compound	symmetry	case	functional	remark	result	experiment
Cs2OsO2F4	#12	-	LDA	-	mean electron mass 3.28 m_e	-
Ba10CaLa	I4/mmm	+1% biaxial strain in the (100) plane	MACE-MPA-0 (machine-learned potential)	-	volume 58 Å³/atom	-
Rb2AgAlCl6	#225	-	LDA	doubtful: it includes the strain energy of another functional's geometry	energy of formation -1.7 eV/atom	-
NaTlZnS2	#12	at the lattice parameters of NaTlCdS2	DD-r²SCANH+SOC	-	calculated smallest direct gap 2.554 eV	-
Mg2Pt4Pd2B	#139	-	PET-OMAD-S (machine-learned potential)	-	energy of formation -0.7 eV/atom	-
LaAu2AgZn2	#164	at the lattice parameters of SrAu2AgZn2	PBEsol	-	density of states within about 0.2 eV of the Fermi level 0.600 states/eV per atom; Drude plasma energy (mean over directions) 5.092 eV; Drude plasma energy (in the basal plane) 5.613 eV; Drude plasma energy (along c) 3.845 eV; resistivity times mean free path, ρλ (mean over directions) 11.38 10⁻¹⁶ Ω m²; resistivity times mean free path, ρλ (in the basal plane) 9.706 10⁻¹⁶ Ω m²	-
Zn2GeSiP4	#121	-	PBEsol	-	hole mass (harmonic mean over directions) 0.216 m_e; shear modulus (Hill average) 52.08 GPa; Young's modulus (Hill average) 130.6 GPa; elastic constant C11 134.3 GPa; elastic constant C12 65.17 GPa	-
AlPS3Se	#1	-0.8% equibiaxial strain in (001)	PBEsol	-	energy relative to the unstrained cell 0.178 meV/atom; mean in-plane stress, positive in tension -0.153 GPa	-
CdSn3S4	#123	-	TM	doubtful: it includes the strain energy of another functional's geometry	energy of formation -0.5 eV/atom	-
ZnO	P42/mnm	-	LDA	-	calculated band gap 0.7 eV	ZnO (P63mc): band gap 3.4 eV
InAl2PSb2	#156	-	PBEsol	-	elastic constant C33 111.0 GPa; elastic constant C44 24.30 GPa; Poisson's ratio (Hill average) 0.291; Vickers hardness (empirical estimate) 4.074 GPa; longitudinal speed of sound in a polycrystal 4.552 km/s; transverse speed of sound in a polycrystal 2.471 km/s	-
HfPt2Cu	#139	-	PET-OMAD-S (machine-learned potential)	-	lowest optical phonon at the zone centre (negative if imaginary) 114.0 cm⁻¹	-
LuLiO2	#194	-	HSE06	-	volume 14 Å³/atom	-
TiAgCu	#107	-	WC	-	energy of formation 0.0 eV/atom	-
magnesium orthosilicate	#227	(110) plane strained biaxially by +3%, remaining dimensions unchanged	CAM-B3LYP	-	calculated smallest direct gap 9.657 eV	unstrained Mg2SiO4 (Pnma): optical gap 8.4 eV (optical absorption and reflectivity)
silica	#5	+0.75% uniaxial deformation along [100]	PBE0	-	calculated band gap 8.3 eV	unstrained SiO2 (phase not stated): band gap 9.0 eV (300 K)
Mo3SSe4Te	#8	-1.2% equibiaxial strain in (100)	LDA	-	calculated smallest direct gap 1.211 eV	-
LiYSSe	#160	-	HISS	-	elastic constant C13 21.58 GPa; elastic constant C33 74.18 GPa; elastic constant C44 17.24 GPa; Poisson's ratio (Hill average) 0.272; longitudinal speed of sound in a polycrystal 4.574 km/s; transverse speed of sound in a polycrystal 2.560 km/s	-
theta-Al2Cu	#140	-	WC	-	density of states within about 0.4 eV of the Fermi level 0.342 states/eV per atom	-
TiNb5N3	#8	-	PBEsol	-	volume 13 Å³/atom	-
monoclinic Ba2BiTaO6	-	+1% uniaxial deformation along [001]	BEEF-vdW	-	volume 16 Å³/atom	-
Cs5AuO2Se	P4/mmm	on the lattice of Cs5AuO2Te	evGW0@PBEsol	-	calculated band gap 2.5 eV	-
CaAgZnSi2	I-4m2	-	WC	-	calculated band gap 0.0 eV	-
potassium metagallate	#122	-	r²SCAN	-	energy of formation -2.1 eV/atom	-